Computed values

[PET-OMat-S (machine-learned potential)] GeSnC2 in R3m, (11-20) surface, 6.8 Å film: surface energy = 0.72 J/m2
[r2SCAN+rVV10] NbWS4 in P-6m2, P substituting for S (next to 3 W), 1 in 16 (remark: doubtful): density of states within about 0.4 eV of the Fermi level = 0.452 states/eV per atom
[rev-vdW-DF2] BN (boron nitride) in #187, atomically thin sheet, layer number N = 1 (remark: doubtful: differences from other cells or methods may come from unequal k-meshes, smearings or other settings): electron affinity = 1.68 eV [lab value: BN (cubic, F-43m): electron affinity -0.3 eV]
[RPBE] W3MoSi8 in C2/m, neutral H interstitial, 36-atom cell, from the pure elements (remark: doubtful: it includes the strain energy of another functional's geometry): formation energy = 1.68 eV
[optB86b-vdW] 3R-MoSSe, atomically thin sheet, 3 layers thick: calculated smallest direct gap = 0.323 eV
[PBE] ordered In0.5Ga0.5N (11-20) in #160, 5.1-Å-thick slab: ionization potential = 5.11 eV
[r²SCAN] In4AlGaN6 in #8, neutral missing In atom (v_In) (site 1 of 4), supercell of 36 atoms: net spin moment of the cell = 3 μB, largest spin moment on one atom = 0.570 μB
[rSCAN] Ti (titanium), (11-20)-oriented slab, thickness ≈ 9 Å: work function = 3.33 eV
[PET-OMat-S (machine-learned potential)] MnSb4 in #12: lowest optical phonon at the zone centre (negative if imaginary) = 59.36 cm⁻¹
[PBE] ZrGa3 (100) in #139, 3.9-Å-thick slab: mean distance to the nearest neighbour = 2.671 Å, distance between the film's outermost nuclei = 2.190 Å, shortest distance between two atoms = 2.628 Å
[PBEsol] Co2NiSi6 in #139: formation energy = -0.55 eV/atom
[r²SCAN] TiNi2AuZn2 in #99: density of states within about 0.4 eV of the Fermi level = 0.636 states/eV per atom, spin polarisation near the Fermi level = 14.70 %
[rVV10] Ti4S2Se3Te3 in #156, Sb-for-Ti substitution (Sb_Ti) (next to 3 S and 3 Se), Sb doping level: 25%: density of states within about 0.4 eV of the Fermi level = 0.696 states/eV per atom
[EAM (force field)] CoNi2Al3 (010) in #65, 18.4-Å-thick slab: surface energy = 1.18 J/m2
[PET-OMAD-S (machine-learned potential)] MoRe3S4Te4 in #160, neutral Re self-interstitial (Re_i), supercell size: 48 atoms, reference: pure elements: formation energy = 3.95 eV
[LAK] Pb2ZrTiO6 (PZT 50/50) in #6: calculated widest gap near the Fermi level = 2.893 eV, calculated gap between filled and empty levels = 2.893 eV
[PBE+rVV10L] Pt4GeSi in C2/m, (010) surface, 8.0 Å film (remark: doubtful: it includes the strain energy of another functional's geometry): surface energy = 1.72 J/m2
[MACE-MPA-0 (machine-learned potential)] RbLuSe2 in #166, neutral missing Rb atom (v_Rb), supercell size: 28 atoms, reference: pure elements: formation energy = 1.88 eV
[r2SCAN+rVV10] ordered HfSe0.75S1.25 in #8 (remark: doubtful: it includes the strain energy of another functional's geometry): formation energy = -1.75 eV/atom
[PBE] HfWO5 in #25: formation energy = -2.66 eV/atom
[LDA] MgAg6Cl8 in #225, neutral missing Cl atom (v_Cl) (6-fold site), supercell of 30 atoms (remark: doubtful): net spin moment of the cell = 0.204 μB, largest spin moment on one atom = 0.032 μB
[LDA (VWN)] ordered InBr0.5I0.5 in #38, atomically thin sheet, layer number N = 1: calculated band gap = 1.86 eV
[PBE0@PBE] SbBr3 (antimony tribromide) in #148, atomically thin sheet, 4 layers thick: calculated smallest direct gap = 4.134 eV
[PBE+D3(BJ)] La4BiSb in #107, neutral missing Sb atom (v_Sb), supercell size: 30 atoms, reference: pure elements: formation energy = 4.44 eV
[PBE] ordered WSe0.5Te1.5 in #156, Sb-for-Te substitution (Sb_Te) (site 3 of 3), sublattice concentration 1/12: calculated widest gap near the Fermi level = 0.667 eV, calculated gap between filled and empty levels = 0.000 eV
[PBEsol] PdNiGe in P4/nmm, (001) surface, 18.6 Å film: density of states within about 0.2 eV of the Fermi level = 0.173 states/eV per atom
[PBE] BiSb3Te6, atomically thin sheet: ionization potential = 5.11 eV
[PBEsol] ordered Ta0.5Nb0.5Al3 in #123, W-for-Nb substitution (W_Nb), sublattice concentration 1/4: density of states within about 0.4 eV of the Fermi level = 0.183 states/eV per atom
[PET-MAD-S 1.6 (machine-learned potential)] tetragonal SrTiO3 in I4/mcm: volume = 11.9 Å³/atom [lab value: volume 11.84 Å³/atom (diffraction)]
[HSE06@PBE] LiAgTe (110) in #216, 11.5-Å-thick slab: calculated smallest direct gap = 1.960 eV
[HSE06@PBE] 2H-Si0.5Ge0.5 (10-10), H-capped slab of thickness 13.5 Å: ionization potential = 4.67 eV
[r2SCAN+rVV10] 2H-silicon carbide (10-10), H-capped slab of thickness 10.7 Å (remark: doubtful: it includes the strain energy of another functional's geometry): surface energy relative to the bulk and H2 molecules = 0.173 J/m²